Simulation summary

Al1 La3 S1 (Pm-3m) | M06-SX | calculated band gap: 0.00 eV
C1 N1 Nb1 Ti1 (R3m) | TM | V/N: 10.4 A^3/atom
HfTiGe2O8 (I-4), at 4 GPa | HSE06+BSE | binding energy of the lowest zero-momentum exciton: 0.632 eV | lowest bright exciton energy: 3.756 eV | n_BSE(589 nm): 2.307
F1 In1 Mo1 O4 (C2/m), +3% strain along [001], no Poisson relaxation | r2SCAN+rVV10 (remark: doubtful: it relaxed to a cell whose proportions differ from the given one's by over 8%) | E(ε) − E(0): 1.076 meV atom⁻¹ | uniaxial normal stress (compression negative): 0.700 GPa
Hg2Zn2S3Te (P3m1) | r2SCANh (remark: doubtful: the run may have ended in a false, metastable or unconverged electronic or spin state) | calculated minimum direct band gap: 0.302 eV
Ag2 In1 S4 Sc1 (I-4) | PBEsol | enthalpy of formation: -0.77 eV/atom
Hg1 Pb1 Sn2 Te4 (P2/m) | HSE06 | enthalpy of formation: -0.25 eV/atom
Zr3In (P63/mmc) | PBEsol | elastic modulus C33: 194.8 GPa | elastic modulus C44: 39.03 GPa | polycrystalline Poisson's ratio ν (Hill average): 0.319 | longitudinal sound velocity v_l (polycrystalline): 4.665 km s⁻¹ | transverse sound velocity v_t of the polycrystalline aggregate: 2.403 km s⁻¹ | Θ_D (elastic): 287.6 K
Ca2Mg4TeS5 (C2/m) | r2SCAN | bulk modulus B_0: 66 GPa
eta-Ti3N2 | HSE06 (remark: without LO-TO splitting) | maximum zone-center phonon frequency (no LO-TO splitting): 560 cm^-1
As1 La2 P1 (R-3m) | PBEsol | D(E) averaged from about 0.2 eV below to about 0.2 eV above E_F: 0.126 states/eV per atom | G_VRH: 44.11 GPa | polycrystalline Young's modulus (Hill): 110.5 GPa | elastic modulus C11: 129.9 GPa | elastic modulus C12: 39.40 GPa | elastic modulus C13: 54.28 GPa
Si3 Sn1 (P-3m1), keeping the GeSi3 lattice | PBEsol | D(E) averaged from about 0.2 eV below to about 0.2 eV above E_F: 0.142 states/eV per atom
Ni2 W1 (P6/mmm) | MACE-MPA-0 (machine-learned potential) | enthalpy of formation: -0.04 eV/atom
tantalum digermanide (P6222) | PET-OMAD-S (machine-learned potential) | V/N: 15.8 A^3/atom; vs measured: volume 15.79 Å³/atom (diffraction)
CaLa2GeN (P4/mmm) | revTPSS | D(E) averaged from about 0.2 eV below to about 0.2 eV above E_F: 0.452 states/eV per atom
Ba2 Cl1 Lu1 O3 (P4/nmm) | MACE-MPA-0 (machine-learned potential) | bulk modulus B_0: 61 GPa